Simulation summary

LuLi3As2 (space group P-3m1, #164) | HSE06 (remark: without LO-TO splitting) | highest zone-center phonon: 457 cm-1
Co3CdO4 (space group R-3m, #166) | PBEsol | magnetic moment: 0.00 μB/atom
Zr2HfS6 (space group C2/m, #12) | rev-vdW-DF2 | volume: 22.2 Å³/atom
Sc2C (space group P-3m1, #164) | LDA | density of states within about 0.2 eV of the Fermi level: 0.936 states/eV per atom | mean Fermi velocity: 2.085 10⁵ m/s
InCsTe2 (space group Ama2, #40) | PBEsol | volume: 48.6 Å³/atom [measured: InCsTe2 (C2/c): volume 42.56 Å³/atom (293 K, diffraction)]
Ca2SbI (space group P3m1, #156), constrained to the Ca2BiI lattice | GW (G₀W₀@PBE) | calculated smallest direct gap: 2.748 eV
ordered GaTe0.25Se0.75 (space group Cm, #8) | LDA | calculated band gap: 0.66 eV
HfTa4C3N (space group Cm), +0.5% uniaxial strain along [100] | LDA (VWN) | calculated band gap: 0.00 eV
AgAuPbO2 (space group C2/c) | r2SCAN | volume: 17.9 Å³/atom
YAlN2 (space group C2/m) | SevenNet-l3i5+D3(BJ) (machine-learned potential) (remark: without LO-TO splitting) | highest zone-center phonon: 665 cm-1
LaB6 (space group Pm-3m) | PBEsol | density: 4.803 g/cm³ | mean distance to the nearest neighbour: 1.847 Å | lattice constant a: 4.130 Å | mean distance from the La site to its 24 nearest neighbours: 3.035 Å [measured: density 4.73 g/cm³, a = 4.15 Å (D2_1 (CaB6 type))]
ScCaS2 (space group R-3m, #166) | HSE06 | volume: 19.8 Å³/atom
LiSc2BiO6 (space group R3), -2.25% biaxial strain in the (0001) plane | PBEsol | hole mass (harmonic mean over directions): 1.757 m_e | energy relative to the unstrained cell: 10.02 meV/atom | mean in-plane stress, positive in tension: -6.130 GPa
ordered Cs0.5Rb0.5LaO2 (space group P-6m2, #187), uniaxial strain ∥ [1-100]: -2% | HSE06 | lattice constant a: 3.691 Å | lattice constant c: 13.50 Å | density: 5.760 g/cm³ | mean distance to the nearest neighbour: 2.585 Å | shortest distance from O to its first shell of neighbours: 2.434 Å | longest distance from O to its first shell of neighbours: 2.465 Å
HgI2 (space group R-3m, #166) | optB88-vdW | calculated smallest direct gap: 1.289 eV [measured: HgI2 (red tetragonal, P42/nmc): band gap 2.1 eV (300 K)]
MnZrO3 (space group R3c) | PET-OMat-S (machine-learned potential) | lowest optical phonon at the zone centre (negative if imaginary): 133.4 cm⁻¹
Zn2Ni9Fe (space group P4/mmm, #123) | PBEsol | formation energy: -0.12 eV/atom
TiSe2 (space group P6_3mc, #186), under an applied pressure of 3 GPa | r²SCAN+rVV10 | calculated band gap: 0.00 eV [measured: TiSe2 (1T, normal state (1x1x1), P-3m1) at ambient pressure: band gap 0.08 eV (300 K, ARPES)]
Sc5Sb4Se (space group I4/m, #87) | AM05 | volume: 23.5 Å³/atom
CrB-type NbB, (010)-plane biaxial strain: +3% | r2SCAN | lattice constant a: 3.395 Å | lattice constant b: 8.634 Å | lattice constant c: 3.261 Å | density: 7.205 g/cm³ | mean distance to the nearest neighbour: 2.192 Å | shortest distance from Nb to its first shell of neighbours: 2.452 Å [measured: NbB (Cmcm): a = 3.298, b = 8.724, c = 3.166 Å (diffraction, on the paper's own axes); unstrained NbB (orthorhombic, Cmcm): density 7.6 g/cm³ (theoretical density)]
B2SbAs (space group Cm, #8), +3% [100] uniaxial strain, lateral dimensions fixed | r²SCAN-L | calculated smallest direct gap: 0.630 eV
C2H8ClNOGe (space group P-1, #2), constrained to the C2H8ClNOSi lattice | GW (G₀W₀@PBEsol) | calculated smallest direct gap: 6.712 eV
SnGe2SiSe8 (space group P-4) | PBEsol+D3 | calculated band gap: 1.73 eV
Ba6Re2N6O (space group R-3), -1.6% biaxial strain in the (0001) plane | PET-OMat-S (machine-learned potential) | volume: 22.5 Å³/atom